Task: estimate the DFT (LDA) result for rhombohedral InGa5BAs7 (space group R3m, No. 160) (remark: doubtful: it includes the strain energy of another functional's geometry).
Answer: formation energy -0.16 eV per atom

Q: What does DFT-PBEsol give for W3CrO12 (space group Cm) (+3% biaxial strain in the (001) plane)?
A: The volume is 14.1 Å³ per atom.

Task: estimate the DFT (r2SCAN) result for tetragonal Tl3SeO4F (space group I4/mcm, No. 140) (on the lattice of K3SeO4F).
Answer: mean distance to the nearest neighbour 2.121 Å and mean distance from the Tl site to its first shell of neighbours 2.834 Å

Q: What does DFT-PBEsol give for cubic Sc3TlO (space group Pm-3m, No. 221)?
A: The bulk modulus is 110 GPa.

Task: estimate the DFT-PBEsol result for MgIn2GaSn2 (space group Ibam) (remark: without LO-TO splitting).
Answer: highest zone-center phonon 236 cm⁻¹

Q: What does vdW-DF-cx give for hexagonal LaLi3Al2 (space group P6/mmm, No. 191)?
A: The lowest optical phonon at the zone centre (negative if imaginary) is 84.07 cm⁻¹.

Q: What does DFT-PBEsol give for TiMoCo (space group P3m1)?
A: The formation energy is 0.15 eV per atom.

Q: What does PET-OMAD-S (machine-learned potential) give for BaAl2Ga2O7 (space group P63/m)?
A: The volume is 12.3 Å³ per atom.

Q: What does DFT (LDA) give for a two-dimensional (2D) nanosheet of TaMoS2Se2 (+4% uniaxial strain along a shortest lattice vector, other dimensions held)?
A: The density of states within about 0.2 eV of the Fermi level is 0.510 states/eV per atom.

Q: What does GFN1-xTB (tight binding) give for tetragonal MgCu2I4 (space group I-42m, No. 121)?
A: The electron effective mass is 0.37 electron masses.

Task: estimate the MVS result for tetragonal CsKCa2P2 (space group P4mm, No. 99).
Answer: hole mass (harmonic mean over directions) 0.915 m_e and median energy of the optical transitions 4.791 eV

Q: What does DFT (r2SCAN) give for orthorhombic In3GaAs2Sb2 (space group Pmm2, No. 25)?
A: The shear modulus (Hill average) is 27.32 GPa, the Young's modulus (Hill average) is 69.86 GPa, the Poisson's ratio (Hill average) is 0.278, the Vickers hardness (empirical estimate) is 4.126 GPa, the longitudinal speed of sound in a polycrystal is 4.005 km/s and the transverse speed of sound in a polycrystal is 2.220 km/s.

Experimentally, Mn2CoGe (F-43m) has a = 5.8 Å (polycrystal, powder XRD).
Q: What does DFT-PBEsol give for Hg2CuTi-type Mn2CoGe (remark: doubtful)?
A: The lattice constant a is 5.648 Å, the density is 8.903 g/cm³, the mean distance to the nearest neighbour is 2.445 Å, the shortest distance from Mn to its first shell of neighbours is 2.445 Å and the longest distance from Mn to its first shell of neighbours is 2.445 Å.

Q: What does MACE-MPA-0 (machine-learned potential) give for orthorhombic Ni5PtSi3 (space group Amm2, No. 38)?
A: The volume is 12.0 Å³ per atom.

Task: estimate the PBEsol+DMFT result for monoclinic NaCuMnSe2 (space group Cm, No. 8).
Answer: largest lasting moment of a d shell in the paramagnet 4.748 μB and largest instantaneous moment of a d shell 4.775 μB

Q: What does DFT (r2SCAN) give for hexagonal dinickel germanide (space group P63/mmc, No. 194) (+1.6% uniaxial strain along [11-20], other dimensions held)?
A: The density of states within about 0.2 eV of the Fermi level is 0.593 states/eV per atom, the energy relative to the unstrained cell is 2.555 meV/atom and the uniaxial stress, positive in tension is 4.512 GPa.

Q: What does N12 give for tetragonal Pb4SnS3Se2 (space group I4/mmm, No. 139) (remark: without LO-TO splitting)?
A: The highest zone-center phonon is 224 cm⁻¹.

Q: What does DFT (r2SCAN) give for KCd2Mg2As3 (space group R-3m) (remark: doubtful: the gap is so narrow that the bands may be inverted)?
A: The hole mass (harmonic mean over directions) is 0.106 m_e.

Task: estimate the DFT (LDA) result for monoclinic Ca2IrAlO6 (space group C2/m, No. 12) (on the lattice of Ca2IrGaO6) (remark: doubtful: the cells may be in different spin or electronic states, so their differences needn't come from the stated change).
Answer: density of states within about 0.2 eV of the Fermi level 0.661 states/eV per atom

Q: What does hybrid DFT (HSE06) give for tetragonal Mn2Fe5Pd (space group P4mm, No. 99) (remark: doubtful: it includes the strain energy of another functional's geometry)?
A: The formation energy is 0.24 eV per atom.

Q: What does hybrid DFT (HSE06) give for 2H-InAgO2?
A: The elastic constant C33 is 317.2 GPa, the elastic constant C44 is 11.63 GPa and the Poisson's ratio (Hill average) is 0.372.

Q: What does BEEF-vdW give for tetragonal Ta4Pd (space group I4/m, No. 87)?
A: The density of states within about 0.2 eV of the Fermi level is 0.918 states/eV per atom.

Q: What does DFT-PBEsol give for monoclinic Ag2CuS2 (space group P21/c, No. 14) (at 8 GPa)?
A: The volume is 15.5 Å³ per atom.

Q: What does DFT-PBEsol give for SrCu3Al2 (space group P6/mmm)?
A: The density of states within about 0.2 eV of the Fermi level is 0.526 states/eV per atom, the shear modulus (Hill average) is 31.43 GPa, the Young's modulus (Hill average) is 83.69 GPa, the elastic constant C11 is 98.91 GPa, the elastic constant C12 is 64.89 GPa and the elastic constant C13 is 70.03 GPa.

Q: What does SOGGA11-X give for tetragonal Cu2SiP2 (space group I-42d, No. 122)?
A: The theoretical smallest direct gap is 0.408 eV.

Q: What does PET-MAD-S 1.6 (machine-learned potential) give for hexagonal Ti6Ge2Si (space group P-62m, No. 189)?
A: The bulk modulus is 125 GPa.

Task: estimate the rVV10 result for tetragonal carbon disulphide (space group P42/mnm, No. 136) (at 1 GPa).
Answer: lowest optical phonon at the zone centre (negative if imaginary) 69.12 cm⁻¹

Q: What does MS-B86bl give for orthorhombic Ba2CuP2 (space group Cmc21, No. 36) (remark: doubtful: it includes the strain energy of another functional's geometry)?
A: The formation energy is -0.78 eV per atom.

Q: What does B1WC give for triclinic C14H18Br2N2Pd (space group P-1, No. 2)?
A: The theoretical smallest direct gap is 3.653 eV.

Task: estimate the PET-OMAD-S (machine-learned potential) result for trigonal HfZr3Ti3Al (space group P3m1, No. 156).
Answer: volume 19.3 Å³ per atom

Task: estimate the MACE-MPA-0 (machine-learned potential) result for trigonal Hg2Zn6S7Se (space group P3m1, No. 156).
Answer: lowest optical phonon at the zone centre (negative if imaginary) 20.05 cm⁻¹

Q: What does TPSSh give for triclinic C6H7IO3 (space group P1, No. 1)?
A: The theoretical smallest direct gap is 5.047 eV.